[r2SCAN and HSE06] Cu2(PO4)F (C2/c): electronic permittivity = 3.21, refractive index = 1.79, birefringence = 0.027, reflectance below the gap = 0.081, electronic polarisability = 8.73 Å³ per formula unit, highest polar longitudinal frequency = 1159 cm-1
[PBEsol+U] wolframite-type NiMoO4: electronic permittivity = 6.30, ionic permittivity = 10.9, refractive index = 2.51, birefringence = 0.218, reflectance below the gap = 0.185, electronic polarisability = 9.69 Å³ per formula unit
[r2SCAN and r2SCAN+rVV10] RbSH (P21/m): electronic permittivity = 2.70, ionic permittivity = 2.82, refractive index = 1.64, birefringence = 0.069, reflectance below the gap = 0.059, electronic polarisability = 6.64 Å³ per formula unit
[HSE06] ScNbPt2Sn2 (Pmn21): electronic permittivity = 16.3, refractive index = 4.04, birefringence = 0.029, reflectance below the gap = 0.364, electronic polarisability = 24.9 Å³ per formula unit
[r2SCAN] BaSi7P10 (P1): electronic permittivity = 10.0, ionic permittivity = 3.69, refractive index = 3.16, birefringence = 0.076, reflectance below the gap = 0.270, electronic polarisability = 66.7 Å³ per formula unit
[r2SCAN] pyrochlore Y2Zr2O7: electronic permittivity = 4.37, ionic permittivity = 35.9, refractive index = 2.09, birefringence = 0.000, reflectance below the gap = 0.124, electronic polarisability = 18.2 Å³ per formula unit
[HSE06] Cu4ZnFeGe2S8 (Amm2): electronic permittivity = 6.94, refractive index = 2.63, birefringence = 0.077, reflectance below the gap = 0.202, electronic polarisability = 46.8 Å³ per formula unit
[r2SCAN] Cu2O (I41/amd): electronic permittivity = 14.1, ionic permittivity = 5.83, refractive index = 3.75, birefringence = 0.514, reflectance below the gap = 0.335, electronic polarisability = 6.75 Å³ per formula unit [experimental value: Cu2O (cuprite, Pn-3m): refractive index 2.849 (red light); Cu2O (phase not stated): electronic permittivity 6.46 (at 5 K or lower)]
[r2SCAN+U and HSE06] MgAlCrO4 spinel (Imma): electronic permittivity = 3.43, ionic permittivity = 4.95, refractive index = 1.85, birefringence = 0.112, reflectance below the gap = 0.089, electronic polarisability = 7.41 Å³ per formula unit
[r2SCAN] BaSrZn2O2Se2 (P3m1): electronic permittivity = 4.88, ionic permittivity = 6.06, refractive index = 2.21, birefringence = 0.242, reflectance below the gap = 0.142, electronic polarisability = 23.5 Å³ per formula unit
[r2SCAN] YCu3S3 (R-3): electronic permittivity = 8.79, ionic permittivity = 6.35, refractive index = 2.96, birefringence = 0.185, reflectance below the gap = 0.245, electronic polarisability = 21.1 Å³ per formula unit
[HSE06] HgBeTe2 (P-4m2): electronic permittivity = 8.83, refractive index = 2.97, birefringence = 0.063, reflectance below the gap = 0.246, electronic polarisability = 19.4 Å³ per formula unit
[r2SCAN] dolomite-type SrSn(BO3)2 (R-3): electronic permittivity = 3.01, ionic permittivity = 5.90, refractive index = 1.74, birefringence = 0.118, reflectance below the gap = 0.072, electronic polarisability = 11.4 Å³ per formula unit
[r2SCAN] CaMgSe2 (R-3m): electronic permittivity = 5.45, ionic permittivity = 8.24, refractive index = 2.33, birefringence = 0.009, reflectance below the gap = 0.160, electronic polarisability = 13.2 Å³ per formula unit
[r2SCAN] BaMg2Si2O7 (C2/c): electronic permittivity = 2.74, ionic permittivity = 6.50, refractive index = 1.66, birefringence = 0.019, reflectance below the gap = 0.061, electronic polarisability = 13.9 Å³ per formula unit
[HSE06] Ni(VO)2(PO4)2 (P21/c): electronic permittivity = 3.66, refractive index = 1.91, birefringence = 0.159, reflectance below the gap = 0.098, electronic polarisability = 18.9 Å³ per formula unit
[r2SCAN] SrSnV2O8 (C2/c): electronic permittivity = 3.47, ionic permittivity = 5.27, refractive index = 1.86, birefringence = 0.079, reflectance below the gap = 0.091, electronic polarisability = 19.2 Å³ per formula unit
[r2SCAN] Sr2ZnSnO5 (Cmc21): electronic permittivity = 3.87, ionic permittivity = 10.6, refractive index = 1.97, birefringence = 0.104, reflectance below the gap = 0.106, electronic polarisability = 14.4 Å³ per formula unit
[HSE06] Cu2AlBS4 (I-4): electronic permittivity = 6.10, refractive index = 2.47, birefringence = 0.023, reflectance below the gap = 0.179, electronic polarisability = 19.4 Å³ per formula unit
[r2SCAN+U and HSE06] CrZrTaO6 (P42nm): electronic permittivity = 4.76, ionic permittivity = 21.9, refractive index = 2.18, birefringence = 0.128, reflectance below the gap = 0.138, electronic polarisability = 13.8 Å³ per formula unit
[HSE06] HT-clinoenstatite MgSiO3: electronic permittivity = 2.63, refractive index = 1.62, birefringence = 0.009, reflectance below the gap = 0.056, electronic polarisability = 4.51 Å³ per formula unit [experimental value: MgSiO3 (Pbca): electronic permittivity 2.76 (along a, 60 K, polarised infrared reflectance); MgSiO3 (clinoenstatite, P21/c): refractive index 1.66 (at 589 nm); MgSiO3 (enstatite, Pbca): size of the birefringence 0.01 (at 589 nm)]
[HSE06] Ba3IrO6 (P4/mnc): electronic permittivity = 4.83, refractive index = 2.20, birefringence = 0.010, reflectance below the gap = 0.140, electronic polarisability = 22.5 Å³ per formula unit
[r2SCAN and r2SCAN+rVV10] InGa3Se4 (P63mc): electronic permittivity = 6.97, ionic permittivity = 2.22, refractive index = 2.64, birefringence = 0.267, reflectance below the gap = 0.203, electronic polarisability = 32.7 Å³ per formula unit
[HSE06] Ca3N2 (C2/m): electronic permittivity = 5.23, refractive index = 2.29, birefringence = 0.074, reflectance below the gap = 0.153, electronic polarisability = 12.0 Å³ per formula unit
[r2SCAN+U] majindeite (Mg2Mo3O8): electronic permittivity = 5.53, ionic permittivity = 5.81, refractive index = 2.35, birefringence = 0.642, reflectance below the gap = 0.163, electronic polarisability = 20.5 Å³ per formula unit
[HSE06] Ca3BiAs (Pmmn): electronic permittivity = 9.00, refractive index = 3.00, birefringence = 0.094, reflectance below the gap = 0.250, electronic polarisability = 26.3 Å³ per formula unit
[r2SCAN+U and HSE06] LiCo2P3O10 (P21/m): electronic permittivity = 2.83, ionic permittivity = 4.42, refractive index = 1.68, birefringence = 0.017, reflectance below the gap = 0.065, electronic polarisability = 15.8 Å³ per formula unit
[r2SCAN and r2SCAN+rVV10] BiSbS3 (Pnma): electronic permittivity = 10.4, ionic permittivity = 37.3, refractive index = 3.23, birefringence = 0.677, reflectance below the gap = 0.278, electronic polarisability = 24.1 Å³ per formula unit
[r2SCAN] BaTeO3 (P21/m): electronic permittivity = 3.64, ionic permittivity = 9.45, refractive index = 1.91, birefringence = 0.154, reflectance below the gap = 0.098, electronic polarisability = 10.5 Å³ per formula unit
[r2SCAN] hexagonal CrSi2: electronic permittivity = 26.8, ionic permittivity = 27.1, refractive index = 5.18, birefringence = 0.446, reflectance below the gap = 0.457, electronic polarisability = 7.43 Å³ per formula unit [experimental value: electronic permittivity 30 (optical reflectivity); CrSi2 (P6222): refractive index 0.946 (at 163.1 nm, polycrystalline film, synchrotron ellipsometry)]
[r2SCAN+U and HSE06] MgTiO(BO3) (P21/c): electronic permittivity = 3.36, ionic permittivity = 8.01, refractive index = 1.83, birefringence = 0.056, reflectance below the gap = 0.086, electronic polarisability = 7.29 Å³ per formula unit
[HSE06] Ca2CrZrO6 (P21/c): electronic permittivity = 4.95, refractive index = 2.22, birefringence = 0.071, reflectance below the gap = 0.144, electronic polarisability = 15.9 Å³ per formula unit